BiScS₃ [P2₁/m] by hybrid DFT (HSE06) -> calculated Eg 1.88 eV
Be₂AlNbO₆ [R3̄] by hybrid DFT (HSE06) -> calculated Eg 4.76 eV
2H-WTe₂ by HSE06 with spin-orbit coupling -> calculated Eg 0.99 eV [expt.: WTe2 (1T', 6-layer polytype): band gap 0.06 eV (quantum spin Hall monolayer on bilayer graphene/6H-SiC, ARPES)]
CdGa2GeN4 [I-42m] by hybrid DFT (HSE06) -> calculated Eg 2.49 eV
Hg [Im-3m] by DFT (r2SCAN) -> calculated Eg 0.00 eV [expt.: Hg (solid): band gap 0 eV (a metal, no gap)]
MgCd₂ZnSb₄ [P2₁] by hybrid DFT (HSE06) -> calculated Eg 0.70 eV
RbAlV₃O₈ [Cm] by r2SCAN+U -> calculated Eg 1.00 eV
Ta₂O₅ [C2] by hybrid DFT (HSE06) -> calculated Eg 3.81 eV [expt.: Ta2O5 (Amm2): band gap 4.0 eV (powder, diffuse reflectance)]